Computed values

crystal	space group	case	functional	remark	magnetic moment [μB/atom]	measured
Fe3Ni5	P4/mmm	at 9 GPa	PBEsol+SOC	-	1.32	-
MnFe3Ge4	R3	on the lattice of MnFe3Si4	DFT (PBEsol)	-	0.12	-
monoclinic CeP5	P2_1/m, monoclinic	-	DFT (PBEsol)	-	0.00	-
tetragonal CrV4CN4	I4mm, tetragonal	-	r2SCAN meta-GGA	doubtful	0.11	-
trigonal Ni2PtCo6	P-3m1, trigonal	-	AM05	-	1.26	-
Heusler GaMnCo2	Fm-3m, cubic	-	PBEsol+SOC	-	1.02	saturation moment per atom = 1 μB (L21 full Heusler, single crystal, SQUID magnetometry)
orthorhombic NiMoO4 (nickel(II) molybdate)	Cmcm, orthorhombic	spins 90° spiral	rVV10+U	-	0.00	-
NbV4Co	F-43m	-	r2SCAN meta-GGA	-	0.44	-
monoclinic CrHfZr4N6	C2/m, monoclinic	-	AM05	-	0.12	-
monoclinic PtVS2Se2	Pm, monoclinic	on the lattice of TaPtS2Se2	OFR2	-	0.17	-
Rh2Co8Ni	C2/m	-	SOGGA11	-	1.37	-
tetragonal Sn2InNi9	P4/mmm, tetragonal	-	MVS	-	0.09	-
tetragonal Ga4Fe5Mn	P4/mmm, tetragonal	+3.38% shear strain between [100] and [001]	DFT (PBEsol)	-	0.44	-
trigonal Rh2SrBa3O9	P-3m1, trigonal	at 6 GPa	TASK	-	0.27	-
cubic InPd2Ce	Fm-3m, cubic	-	PBEsol+SOC	-	0.09	-
MnPb4	Fmmm	on the lattice of MnSn4	MVS	-	0.00	-
rutile VO2	P42/mnm	-	vdW-DF-cx	-	0.33	-
monoclinic NiCoSi2	P2_1/m, monoclinic	-	HSE06 hybrid DFT	-	0.15	-
TiCo2PtAl2	Amm2	-	DFT (PBEsol)	-	0.13	-
orthorhombic Al3Fe2Mn	Cmmm, orthorhombic	-	WC	-	0.52	-
orthorhombic ZnRuLaSr3O8	Amm2, orthorhombic	+0.8% biaxial strain in the (100) plane	r2SCAN meta-GGA	-	0.21	-
tetragonal FeCaSrGeO6	P4_2/mmc, tetragonal	-	TM	-	0.40	-
trigonal Sn2V3TiGe2	P3m1, trigonal	-	DFT-LDA	-	0.00	-
rhombohedral AlRh3Ce2	R-3m, rhombohedral	on the lattice of La2Rh3Al	DFT (PBEsol)	-	0.13	-
tetragonal CuCa4O5	I4/m, tetragonal	on the lattice of Ca4AgO5	DFT (PBEsol)	-	0.10	-
Co2CrGaO6	R3	+1.6% biaxial strain in the (0001) plane, other dimensions held	WC	-	0.30	-
Fe2Au5Si	Pbam	-	optB88-vdW	not the ground state	0.73	-
tetragonal RuSrBa2S6	I4/m, tetragonal	at 4.5 GPa	BEEF-vdW	-	0.00	-
C12H36Br2P4Tc	I-42m	at 3 GPa	DFT (PBEsol)	-	0.02	-
tetragonal Zn2Co4HfGe	P4/mmm, tetragonal	on the lattice of HfRu4Zn2Ge	vdW-DF2	-	0.13	-
tetragonal FeCs2BrF6	I4/mmm, tetragonal	+2.4% uniaxial strain along [110]	rMS-RPBEl	-	0.30	-
orthorhombic Pd3FeB4	Pmm2, orthorhombic	spins parallel	r2SCAN meta-GGA	-	0.25	-